Simulation summary

- hcp Mg (P6_3/mmc): PET-OMAD-S (machine-learned potential) volume 22 Å³/atom; vs expt.: volume = 23.24 Å³/atom (diffraction)